First-principles data

Q: What does r²SCAN give for orthorhombic strontium plumbate (space group No. 62)?
A: The computed smallest direct band-gap energy Eg,dir is 1.00 eV.
As measured, SrPbO3 (Pnma) has a band gap of 1.76 eV (optical).

Q: What does r²SCAN+D3 give for UB4 (uranium tetraboride) (space group No. 127)?
A: The average volume per atom is 10.0 Å³/atom.
Experimentally, UB4 (P4/mbm) has a volume of 9.97 Å³/atom (diffraction).

Q: What does r²SCAN give for cobalt triantimonide skutterudite?
A: The compression modulus is 92 GPa.
In the lab, it shows a bulk modulus of 84 GPa (skutterudite).

Task: estimate the DFT-LDA result for CsCl-type CsBr (space group Pm-3m).
Answer: static relative permittivity 7.1
When it is measured, the static permittivity is 6.5 (B2, at 0.97 MHz).

Task: estimate the GGA-PBE result for RbCoF3 (rubidium cobalt fluoride) (space group No. 221).
Answer: static relative permittivity 8.4
As measured, it has a static permittivity of 6.32 (infrared reflectivity fit).

Task: estimate the MS2 result for haydeeite (Cu3MgO6H6Cl2).
Answer: vL 5.01 km/s, transverse sound velocity 2.86 km/s and Debye temperature 422 K

Task: estimate the PBE0 result for spinel manganese thiochromite.
Answer: Mn spin moment 4.30 Bohr magnetons and Cr spin moment 2.92 Bohr magnetons
Measurements on MnCr2S4 (Fd-3m) find an ordered moment of 4.7 μB (for Mn, at 4.2 K, by neutron diffraction) and an ordered moment of 3 μB (powder, for Cr, 4.2 K, neutron diffraction).

Q: What does rVV10 give for La3S4 (space group No. 220)?
A: The isotropic modulus of rigidity is 26.9 GPa, the effective isotropic Young modulus Y is 72.2 GPa, the effective isotropic Poisson ratio is 0.344, the elastic stiffness constant C11 is 112 GPa, the elastic stiffness constant C12 is 59.8 GPa and the elastic stiffness constant C13 is 59.8 GPa.

Task: estimate the BLYP result for CsCl-type AgY.
Answer: length of lattice vector a 3.695 Å
Experiment gives it a = 3.62 Å (CsCl type, 298 K).

Q: What does B3LYP give for baghdadite (ZrCa3Si2O9)?
A: The ε∞ is 2.97.

Q: What does PBE+D3 give for C15 Pt2Gd?
A: The E_f is -1.10 eV/atom.
Experimentally, Pt2Gd (Fd-3m) has a formation enthalpy of -299.9 kJ/mol (powder, direct synthesis calorimetry).

Task: estimate the r²SCAN result for cubic magnesium germanide.
Answer: average volume per atom 21.5 Å³/atom

Task: estimate the BLYP result for Ni2MnGa (space group Fm-3m).
Answer: length of lattice vector a 5.899 Å
When it is measured, a = 5.822 Å (L2_1, high-temperature cubic austenite).

Task: estimate the r²SCAN result for spinel Rh2CuS4 (space group No. 227).
Answer: average volume per atom 16.8 Å³/atom
In the lab, it shows a volume of 16.76 Å³/atom (diffraction).

Q: What does vdW-DF3-opt2 give for In2Li2SiS6 (space group No. 9)?
A: The computed smallest direct band-gap energy Eg,dir is 1.99 eV.
In the lab, it shows a band gap of 3.61 eV.

Task: estimate the HSEsol result for BaSrTi2O6 (space group Fm-3m).
Answer: E_f -3.36 eV/atom

Task: estimate the r²SCAN+rVV10, Reuss's bound at 300 K result for stibnite-type bismuth sulfide.
Answer: compression modulus 30 GPa
When Bi2S3 (Pnma) is measured, the bulk modulus is 38.9 GPa (powder, pressure-volume equation of state).

Task: estimate the BEEF-vdW result for LaCuOSe (lanthanum copper oxyselenide) (space group No. 129).
Answer: length of lattice vector a 4.102 Å and cell length c 8.914 Å
Measurements on it find a = 4.067, c = 8.801 Å.

Task: estimate the r²SCAN result for Cd2EuP2 (space group No. 164).
Answer: Eu spin moment 6.83 Bohr magnetons

Task: estimate the B3LYP result for Hg3Tl2Se4 (space group No. 15) (r2SCAN+rVV10 optimized structure) (remark: it relaxed far from the starting structure).
Answer: computed smallest direct band-gap energy Eg,dir 2.22 eV
In the lab, it shows an optical gap of 1.57 eV (at an unstated temperature).

Task: estimate the rev-vdW-DF2 result for Mg2GeSe4 (space group No. 62).
Answer: E_f -0.85 eV/atom

Task: estimate the LAK result for Rh3Th7 (space group No. 186).
Answer: E_f -0.64 eV/atom
In experiments on it, the formation enthalpy is -757.3 kJ/mol (hexagonal, 298 K).

Q: What does BEEF-vdW give for PdAg2O2 (space group No. 71)?
A: The average volume per atom is 14.7 Å³/atom.
In the lab, PdAg2O2 (Immm) shows a volume of 13.56 Å³/atom (diffraction).

Task: estimate the RPA result for D022 Ni3V (based on the r2SCAN crystal structure).
Answer: E_f -0.21 eV/atom

Task: estimate the BEEF-vdW result for pyrite cobalt disulfide.
Answer: E_f -0.30 eV/atom
As measured, it has a formation enthalpy of -153 kJ/mol.

Task: estimate the DD-r²SCANH with spin-orbit coupling result for cubic barium zirconate (based on the r2SCAN crystal structure).
Answer: computed smallest direct band-gap energy Eg,dir 5.80 eV
Experimentally, it has a smallest direct gap of 5.3 eV (cubic perovskite, Γ-Γ).

Task: estimate the r²SCAN+D4 result for LiGaS2 (space group Pna21).
Answer: length of lattice vector a 6.502 Å, length of lattice vector b 7.826 Å and cell length c 6.215 Å
Experiment gives it a = 6.516, b = 7.864, c = 6.221 Å (powder X-ray diffraction, on the paper's own axes).

Task: estimate the r²SCAN+D3 result for cubic GeTe (space group Fm-3m).
Answer: computed band gap 0.11 eV
Experiment gives GeTe (distorted rock salt, R3m) a band gap of 0.6 eV.

Q: What does DFT-LDA give for inverse spinel NiFe2O4 (space group Imma) (remark: without LO-TO splitting)?
A: The ω_max(Γ) is 652 cm⁻¹.
Experiment gives NiFe2O4 (inverse spinel, Fd-3m) a highest zone-centre phonon of 704 cm⁻¹ (single crystal, 300 K, polarized Raman spectroscopy).

Task: estimate the HSE06+D3 result for filled skutterudite Fe4PrP12.
Answer: elastic stiffness constant C33 393 GPa, elastic stiffness constant C44 137 GPa and elastic stiffness constant C66 137 GPa

Q: What does PBE0 give for α-alane (aluminum hydride)?
A: The computed smallest direct band-gap energy Eg,dir is 4.38 eV.
Experimentally, it has an optical gap of 3.72 eV (powder, UV-vis diffuse reflectance absorption edge).

Task: estimate the r²SCAN0 result for Hg6Cs2S7 (space group No. 102).
Answer: E_f -0.60 eV/atom